DFT results

monoclinic magnesium zinc oxide (Mg3Zn5O8) (No. 6) by DFT (PBE) => calculated band gap Eg 1.52 eV
rhombohedral As1 Cu6 Sb3 (No. 166) by r2SCAN+rVV10 => calculated band gap Eg 0.00 eV
LiSrLaSn3O9 (P3m1) by DFT (PBE) => calculated band gap Eg 1.02 eV
TlSe-type thallium indium disulfide (No. 140) by GW (G₀W₀@PBEsol) => calculated band gap Eg 1.63 eV; vs measured: TlInS2 (monoclinic layered, C2/c): band gap 2.23 eV (300 K, optical measurements)